Q: What does r²SCAN+D3(BJ) give for bismuthinite (Bi2S3) (Pnma) (-0.75% biaxial strain in the (100) plane)?
A: The V/N is 25 A^3/atom.
In the lab, unstrained Bi2S3 (Pnma) shows a volume of 25.36 Å³/atom (diffraction).